DFT results

We ran r2SCAN meta-GGA on hexagonal sodium beryllium phosphide (NaBeP) in #187 (remark: without LO-TO splitting) and found that its highest optical phonon frequency at Γ is 660 cm-1.

When hexagonal intermetallic HfAgNiAl in #186 is calculated with MACE-MPA-0 (machine-learned potential) (remark: without LO-TO splitting), the highest optical phonon frequency at Γ is 306 cm-1.

When Sr3InO in Pm-3m is calculated with r2SCAN meta-GGA (remark: without LO-TO splitting), the highest optical phonon frequency at Γ is 228 cm-1.

When tetragonal Al₄P₃As in #121 is calculated with DFT (PBEsol) (remark: without LO-TO splitting), the highest optical phonon frequency at Γ is 428 cm-1.

When tetragonal intermetallic HfPt₂Au in #123 (with the lattice vectors of HfPt₂Ni) is calculated with GAM (remark: without LO-TO splitting), the highest optical phonon frequency at Γ is 201 cm-1.

We ran r2SCAN meta-GGA on monoclinic scandium niobium telluride (Sc₄NbTe₄) in #12 (with the lattice vectors of Sc₄SbTe₄) (remark: without LO-TO splitting) and found that its highest optical phonon frequency at Γ is 254 cm-1.

We ran HSE06+D3(BJ) on In3GaSe2S2 in R3m (at 3 GPa) (remark: without LO-TO splitting) and found that its highest optical phonon frequency at Γ is 317 cm-1.

We ran PET-MAD-S 1.6+D3(BJ) (machine-learned potential) on rhombohedral moly disulfide (+1% axial strain in the [11̄00] direction) (remark: without LO-TO splitting) and found that its highest optical phonon frequency at Γ is 437 cm-1. In experiments on unstrained MoS2 (P63/mmc), the highest zone-centre phonon is 470 cm⁻¹ (300 K, infrared reflectivity).

We ran SevenNet-l3i5+D3(BJ) (machine-learned potential) on B2PSb in R3m (+1% uniaxial strain along [11-20]) (remark: without LO-TO splitting) and found that its highest optical phonon frequency at Γ is 724 cm-1.

We ran HSE06 hybrid DFT on trigonal CV₂ in #164 (uniaxial strain ∥ [112̄0]: +2.4%, transverse dimensions constant) (remark: without LO-TO splitting) and found that its highest optical phonon frequency at Γ is 705 cm-1.

When trigonal indium gallium aluminum antimonide (InGa₃Al₂Sb₆) in #156 is calculated with PET-OMat-S (machine-learned potential) (remark: without LO-TO splitting), the highest optical phonon frequency at Γ is 306 cm-1.

We ran r2SCAN meta-GGA on HfPbO4 in Pmmm (remark: without LO-TO splitting) and found that its highest optical phonon frequency at Γ is 733 cm-1.

When tetragonal zirconium vanadium boride (ZrV₂B₂) in #139 is calculated with SevenNet-0 (machine-learned potential) (remark: without LO-TO splitting), the highest optical phonon frequency at Γ is 700 cm-1.

When Pb2SnBr6 in R-3m is calculated with DFT-LDA (remark: without LO-TO splitting), the highest optical phonon frequency at Γ is 161 cm-1.

We ran DFT (PBEsol) on tetragonal intermetallic CaRhSn₃ in #107 (remark: without LO-TO splitting) and found that its highest optical phonon frequency at Γ is 234 cm-1.

We ran DFT (PBEsol) on TaRh in P4/mmm (remark: without LO-TO splitting) and found that its highest optical phonon frequency at Γ is 200 cm-1.